Simulation summary

When SiAs [No. 160] is calculated with DFT-LDA, the mean atomic volume is 21.6 A^3/atom.

When Au₃PdIn₂ [No. 156] is calculated with DFT (PBEsol), the mean atomic volume is 18.6 A^3/atom.

When hcp Li is calculated with DFT (PBEsol), the mean atomic volume is 20.2 A^3/atom. Experimentally, Li (P63/mmc) has a volume of 21.34 Å³/atom (78 K, diffraction).

When Au3SbO4 [P-43n] is calculated with r2SCAN meta-GGA, the mean atomic volume is 15.5 A^3/atom.

When Nb5Mn3 [P4/mmm] is calculated with SCAN+rVV10, the mean atomic volume is 15.1 A^3/atom.

We ran BEEF-vdW on In₂TeSe [No. 164] and found that its mean atomic volume is 36.5 A^3/atom.

We ran PET-OMAD-S+D3(BJ) (machine-learned potential) on P2-NaCoO2 [P63/mmc] and found that its mean atomic volume is 9.1 A^3/atom.

We ran DFT (PBEsol) on Fe2InGa3Se8 [C2] (spins alternating (001) planes) and found that its mean atomic volume is 24.2 A^3/atom.

We ran mBEEF on Al₂PAs [No. 160] (-2.4% biaxial strain in the (10-10) plane) and found that its mean atomic volume is 20.8 A^3/atom.

We ran GFN1-xTB (tight binding) on Ga₄Al₃Sb₂As₅ [No. 160] and found that its mean atomic volume is 24.2 A^3/atom.

We ran MEAM (force field) on TiAl2 [Cmmm] and found that its mean atomic volume is 16.5 A^3/atom. As measured, it has a volume of 16.09 Å³/atom (diffraction).

We ran SevenNet-0 (machine-learned potential) on IrPd [No. 141] and found that its mean atomic volume is 14.8 A^3/atom.

When Ca₂MgO₂I₂ [No. 12] is calculated with r2SCAN meta-GGA, the mean atomic volume is 23.1 A^3/atom.

We ran DFT (PBEsol) on MnPd₁₁ [No. 71] (+0.8% biaxial strain in the (001) plane) (remark: not the ground state) and found that its mean atomic volume is 14.5 A^3/atom.

We ran DFT-LDA on KAg₃F₆ [No. 65] and found that its mean atomic volume is 15.4 A^3/atom.

When Ni2Au3CuSn6 [P-31m] (P-31m order with 33% unlike pairs) is calculated with MACE-MPA-0 (machine-learned potential), the mean atomic volume is 20.7 A^3/atom.